## Ba4 Hf3 O12 V1 (P4/mmm)
PBE+U results
magnetic moment: 0.05 μB/atom

## In1 Ir1 Th1 (P-62m)
MACE-MPA-0 (machine-learned potential) results
heat of formation: -0.76 eV atom⁻¹

## C2 Ge1 Ti1 (P63mc), +0.8% biaxial strain in the (0001) plane
DFT-LDA results
volume: 12.3 A^3/atom

## YNbO4 (Cmmm)
GW (G₀W₀@LDA) results
calculated electronic band gap: 3.75 eV
lab value: YNbO4 (C2/c): band gap 4.1 eV (powder, absorption edge and luminescence excitation)

## Mo1 Se3 Te1 Zr1 (P3m1), -2.4% biaxial strain in the (0001) plane, other dimensions held
r²SCAN results
average DOS within approximately ±0.2 eV of the Fermi level: 0.431 states/eV per atom

## NiAuAl (I-4m2), on the lattice of NiCuAl
GGA-PBE results
magnetic moment: 0.00 μB/atom

## rock-salt BaSe (Fm-3m), +3.6% uniaxial strain along [111], other dimensions held
GGA-PBEsol results
remark: without LO-TO splitting
maximum zone-center phonon frequency (no LO-TO splitting): 99 cm^-1
lab value: unstrained BaSe (Fm-3m): highest zone-centre phonon 100 cm⁻¹ (infrared reflection TO mode)

## AuAgCd2 (Fm-3m)
PBE+D3(BJ) results
volume: 18.4 A^3/atom
lab value: volume 18.35 Å³/atom (diffraction)